Q: What does DFT-HSE06 give for KS [Immm]?
A: The calculated min. direct gap is 2.914 eV.

Q: What does SCAN+rVV10 give for lithium metatitanate (Li2TiO3) [Cmmm]?
A: The E_form is -2.97 eV atom⁻¹.
Measurements on Li2TiO3 (C2/c) find a formation enthalpy of -1671 kJ/mol, or -2.886 eV/atom (298.15 K, National Bureau of Standards selected value).

Task: estimate the DFT-PBEsol result for Cr3Bi2 [R-3m].
Answer: electronic density of states near the Fermi level (within about 0.2 eV) 0.668 states/eV per atom, polycrystalline shear modulus in the Voigt-Reuss-Hill approximation 38.22 GPa, Hill Young's modulus EH 99.52 GPa, C11 116.0 GPa, C12 59.37 GPa and C13 61.40 GPa

Task: estimate the optB88-vdW result for W2MoS6 [Cm] (remark: doubtful: it includes the strain energy of another functional's geometry).
Answer: E_form -1.04 eV atom⁻¹

Q: What does DFT-r2SCAN give for α-chromia (remark: not the ground state; without LO-TO splitting)?
A: The highest phonon wavenumber at q = 0 (without LO–TO splitting) is 653 cm⁻¹.

Q: What does r2SCAN+D3(BJ) give for AlGaTa2O8 [Cm] (remark: doubtful)?
A: The average electron effective mass is 1.37 mₑ.

Q: What does DFT-r2SCAN give for NbWMo4 [P-1]?
A: The a-axis length is 3.175 Å, the b-axis length is 5.266 Å, the unit-cell parameter c is 6.353 Å, the calculated density is 11.40 g/cc, the average nearest-neighbor distance ⟨dNN⟩ is 2.729 Å and the average distance from Nb to its 8 nearest neighbors is 2.770 Å.

Q: What does DFT-PBEsol give for ZrInSeS [R3m]?
A: The mean ρ0 × λ over crystal directions is 19.54 10⁻¹⁶ Ω m², the resistivity–mean free path product in the basal plane is 15.19 10⁻¹⁶ Ω m², the product of resistivity and electron mean free path along the c direction is 45.78 10⁻¹⁶ Ω m², the Poisson's ratio (Hill) is 0.270, the polycrystalline longitudinal sound velocity is 3.566 km/s and the polycrystalline shear wave velocity is 2.002 km/s.

Task: estimate the N12-SX result for MgCa2F6 [P-31m] (+3% uniaxial strain along [0001], other dimensions held).
Answer: calculated min. direct gap 9.191 eV

Task: estimate the WC result for magnesium oxide (MgO) [Fm-3m] (+1.2% biaxial strain in the (110) plane).
Answer: calculated min. direct gap 4.532 eV
In the lab, unstrained MgO (Fm-3m) shows a band gap of 7.7 eV (direct, optical).

Task: estimate the MACE-MPA-0 (machine-learned potential) result for MgY2Ag [P4/mmm] (remark: without LO-TO splitting).
Answer: highest phonon wavenumber at q = 0 (without LO–TO splitting) 210 cm⁻¹

Task: estimate the HSE06+BSE result for ReO3-type calcium hexafluorozirconate (+0.8% biaxial strain in the (001) plane).
Answer: binding energy of the lowest Q = 0 exciton 3.715 eV, excitation energy of the lowest-lying bright excitonic state 6.478 eV and n_BSE(589 nm) 1.464

Q: What does vdW-DF-cx give for CoNiCuSn2 [P3m1] (+2% biaxial strain in the (11-20) plane)?
A: The electronic density of states near the Fermi level (within about 0.2 eV) is 0.620 states/eV per atom, the strain-induced change in total energy is 8.315 meV/atom and the mean in-plane stress σ∥ (positive = tensile) is 3.929 GPa.

Q: What does DFT-PBEsol give for GaGe2Bi [I-42d] (remark: without LO-TO splitting)?
A: The highest phonon wavenumber at q = 0 (without LO–TO splitting) is 260 cm⁻¹.

Task: estimate the HISS+SOC result for CsKAg2O4 [C2] (remark: doubtful).
Answer: hole effective mass (harmonic mean over directions) 2.442 mₑ

Q: What does DFT-PBEsol give for gallium niobate (GaNbO4) [F-43m] (+1.5% uniaxial strain along [110], other dimensions held)?
A: The strain-induced change in total energy is 2.067 meV/atom and the uniaxial stress (tension positive) is 1.762 GPa.

Task: estimate the DFT-HSE06 result for CuAsS [P-3m1] (-2.4% biaxial strain in the (10-10) plane).
Answer: electronic density of states near the Fermi level (within about 0.2 eV) 0.178 states/eV per atom, strain-induced change in total energy 7.823 meV/atom and mean in-plane stress σ∥ (positive = tensile) -2.812 GPa

Task: estimate the PET-OMat-S (machine-learned potential) result for Co3Pt3Ni2 [Fmmm].
Answer: bulk modulus B 191 GPa

Task: estimate the DFT-HSE06 result for Li2Tl2STe2Se [C2].
Answer: average distance from Te to its 4 nearest neighbors 2.798 Å and average distance from Se to its 4 nearest neighbors 2.642 Å

Task: estimate the AM05+U result for GeCu2O4 [Fddd].
Answer: magnetic moment 0.00 μ_B/atom

Q: What does DFT-HSE06 give for Al4Si4Te3S [Pm]?
A: The calculated electronic band gap is 1.51 eV.

Task: estimate the r2SCAN+D4 result for CdBiO2Cl [P21/m].
Answer: lowest optical phonon frequency at Γ (imaginary shown as negative) 70.45 cm⁻¹, mean clamped-ion dielectric constant 4.428 and directionally averaged long-wavelength refractive index 2.104

Task: estimate the HSEsol result for Mo2Pt3Ni [P-6m2] (remark: doubtful: the cells may be in different spin or electronic states, so their differences needn't come from the stated change; without LO-TO splitting).
Answer: highest phonon wavenumber at q = 0 (without LO–TO splitting) 251 cm⁻¹

Q: What does vdW-DF-C09 give for 1T-NbSe2 [P-3m1] (+1.8% shear strain between [11-20] and [0001]) (remark: without LO-TO splitting)?
A: The highest phonon wavenumber at q = 0 (without LO–TO splitting) is 304 cm⁻¹.

Task: estimate the DFT-HSE06 result for CdTi [P-6m2] (on the lattice of MgTi).
Answer: electronic density of states near the Fermi level (within about 0.2 eV) 0.469 states/eV per atom

Q: What does DFT-HSE06 give for Al3NiPt4 [I4/mmm]?
A: The V/N is 13.8 Å³ per atom.

Q: What does DFT-HSE06 give for LiZrRhSn [F-43m] (-0.75% biaxial strain in the (001) plane)?
A: The calculated min. direct gap is 2.367 eV.

Q: What does DFT-PBEsol give for NaKPdC2 [P3m1]?
A: The calculated electronic band gap is 1.02 eV.

Q: What does DFT-r2SCAN give for B3As2Sb [I-4m2] (-1% biaxial strain in the (001) plane)?
A: The V/N is 14.9 Å³ per atom.

Q: What does DFT-HSE06 give for CdMg4S2Se3 [Imm2]?
A: The calculated min. direct gap is 3.035 eV and the hole effective mass (harmonic mean over directions) is 0.688 mₑ.

Q: What does DFT-r2SCAN give for Hf2TiV3In2C2 [Fmmm]?
A: The calculated density is 8.837 g/cc, the average nearest-neighbor distance ⟨dNN⟩ is 2.254 Å, the a-axis length is 7.973 Å, the b-axis length is 8.460 Å, the unit-cell parameter c is 9.041 Å and the average distance from Ti to its 2 nearest neighbors is 2.154 Å.

Q: What does PBE0 give for CdHg4Se2Te3 [R3m]?
A: The calculated min. direct gap is 0.417 eV.